DFT results

We ran r2SCAN+rVV10 on KGeVCl6 in P312 and found that its volume per atom is 26.9 Å³ per atom.
When Ti2Rh3Cu in P-3m1 is calculated with GGA-PBEsol, the volume per atom is 13.7 Å³ per atom.
When Ga2S2Te in R-3m is calculated with rVV10, the volume per atom is 22.6 Å³ per atom.
We ran Stillinger-Weber (force field) on Zn4SSe2Te in R3m and found that its volume per atom is 23.7 Å³ per atom.
When Mg4As3P5 in P1 is calculated with r2SCAN meta-GGA, the volume per atom is 24.4 Å³ per atom.
When orthorhombic indium monosulfide is calculated with GGA-PBEsol, the volume per atom is 23.1 Å³ per atom. Measurements on it find a volume of 23.29 Å³/atom (diffraction).
When CrMo2WPt4Pd4 in Pmm2 is calculated with GGA-PBEsol, the volume per atom is 14.5 Å³ per atom.
We ran GGA-PBEsol on Pt10SeS7 in P1 and found that its volume per atom is 16.7 Å³ per atom.
When the Ir-Pt-Sn compound IrPtSn4 in P4/mmm is calculated with r2SCAN meta-GGA, the volume per atom is 22.0 Å³ per atom.
We ran GGA-PBEsol on In4Al4As5PSb2 in P1 and found that its volume per atom is 26.4 Å³ per atom.
We ran GGA-PBEsol on the Sc-Fe-Bi compound Sc4FeBi in C2/c and found that its volume per atom is 22.0 Å³ per atom.
We ran HSE06+D3 on Al2InGaSe2S2 in Cm and found that its volume per atom is 25.6 Å³ per atom.